[PBE+U] Rb3Cr2O2F7 [C2/c]: volume = 17.3 Å³ per atom
[GGA-PBEsol] hexagonal copper monofluoride (CuF) [#186]: volume = 11.1 Å³ per atom
[GGA-PBE] orthorhombic W3Sc3As2 [#38], at 2 GPa: volume = 17.1 Å³ per atom
[GGA-PBE] TiSiO4 [Pmc21]: volume = 19.5 Å³ per atom
[SevenNet-l3i5 (machine-learned potential)] monoclinic ZnMg6O7 [#12], -1% biaxial strain in the (100) plane: volume = 9.6 Å³ per atom
[PET-OMAD-S (machine-learned potential)] monoclinic AlSc2LaN4 [#10]: volume = 12.5 Å³ per atom
[GGA-PBEsol] Ga2InBN4 [Cm]: volume = 10.8 Å³ per atom
[r²SCAN] face-centered cubic nickel: volume = 10.5 Å³ per atom [lab value: volume = 10.94 Å³/atom (diffraction)]